DFT results

Ag1 Cu6 Ni1 in Pmm2 by PET-OMat-S (machine-learned potential) => shear modulus (Hill average) 43.31 GPa, Young's modulus (Hill average) 117.8 GPa, highest zone-centre vibration of the computed cell 261.5 cm⁻¹, Poisson's ratio (Hill average) 0.360, longitudinal speed of sound in a polycrystal 4.655 km/s, transverse speed of sound in a polycrystal 2.179 km/s
As1 Cs1 Na2 Se4 in I4̄2m by DFT (r2SCAN) => elastic Debye temperature 156.7 K
Ag2 Hf1 O6 S1 in Fm3̄m, at 10 GPa by PET-OMat-S (machine-learned potential) => volume 10.3 Å³/atom
Cd2 Cu4 Ge2 S1 Se1 Te6 in Cm by DFT (r2SCAN) => volume 26.7 Å³/atom
CoNi3GeSi3 in R3, +3% biaxial strain in the (0001) plane by SevenNet-l3i5 (machine-learned potential) => volume 12.1 Å³/atom
Fe2 Ge1 Si1 in P2₁ by PET-OMat-S (machine-learned potential) (remark: without LO-TO splitting) => highest zone-center phonon frequency 428 cm-1
Al1 Pt1 Ru1 in Cmcm by MACE-MPA-0 (machine-learned potential) => bulk modulus 226 GPa
full-Heusler MnCo₂Sn by PET-OMat-S (machine-learned potential) => volume 13.4 Å³/atom; vs measured: volume = 13.57 Å³/atom (diffraction)
CoPtCu5 in R3m, +2.4% biaxial strain in the (0001) plane by DFT (r2SCAN) => calculated band gap 0.00 eV
HfZr2S3Se3 in Cm, +1.6% biaxial strain in the (001) plane, other dimensions held by HSE03 => calculated band gap 1.34 eV
Ga2SSeTe in Pm by HSE06+D3(BJ) (remark: doubtful) => hole mass (harmonic mean over directions) 0.445 m_e
Cd1 Hg1 Si2 Te8 Tl4 in P4̄2m by GW (G0W0@r2SCAN) (remark: doubtful) => extinction coefficient at 589 nm 0.623
HfMn2P2 in I4/mmm by DFT (r2SCAN) => density of states within about 0.2 eV of the Fermi level 0.643 states/eV per atom
Ba2 Bi2 Cd1 in Cmc2₁ by DFT (LDA) (remark: doubtful: it includes the strain energy of another functional's geometry) => formation energy -0.80 eV/atom
As3 Ga1 In5 Sb3 in Pmm2 by DFT (PBEsol) => formation energy -0.12 eV/atom
B4 Cr1 Mo1 in P6/mmm by DFT (r2SCAN) => density of states within about 0.4 eV of the Fermi level 0.353 states/eV per atom, spin polarisation near the Fermi level 13.92 %, largest spin moment on one atom 2.228 μB
rock-salt BaO in Fm-3m, +3% shear strain between [001] and [110] by DFT (PBEsol) (remark: doubtful) => mean electron effective mass 0.49 m_e; vs measured: unstrained BaO (phase not stated): electron mass = 0.86 m_e (500 to 700 K, polaron, Hall mobility)
As1 Ga2 In2 P3 in Pm, -0.75% biaxial strain parallel to (001) by HSE06@PBE => calculated band gap 1.01 eV
CoNi2Ga in P4/mmm by DFT (r2SCAN) => lowest optical phonon at the zone centre (negative if imaginary) 173.7 cm⁻¹
Ag1 Au1 S1 in Ima2, 50% unlike-species pairs, P1 ordering by HSE06+D3 => volume 23.2 Å³/atom
Fe3 Mn1 Ni3 Pt1 in Cm by DFT (PBEsol) (remark: not the ground state) => net magnetic moment 1.47 μB/atom
Hg3 Sn1 Te5 Zn1 in R3m, in the Pb₃SnZnTe₅ lattice by HISS (remark: doubtful: a control may not isolate what it is meant to, or may not be quite as described) => calculated band gap 0.00 eV
cubic perovskite SrTaO3 in Pm-3m, +3% biaxial strain in the (110) plane by PET-MAD-S 1.6 (machine-learned potential) => energy relative to the unstrained cell 21.07 meV/atom, mean in-plane stress, positive in tension 8.206 GPa
Co4 Mo1 Pt1 in F4̄3m, +2% biaxial strain parallel to (001) by DFT (r2SCAN) (remark: doubtful) => density of states within about 0.2 eV of the Fermi level 1.066 states/eV per atom, spin polarisation near the Fermi level -46.77 %, largest spin moment on one atom 1.913 μB, orbital moment of the most magnetic element 0.067 μB, energy relative to the unstrained cell 8.914 meV/atom, mean in-plane stress, positive in tension 6.354 GPa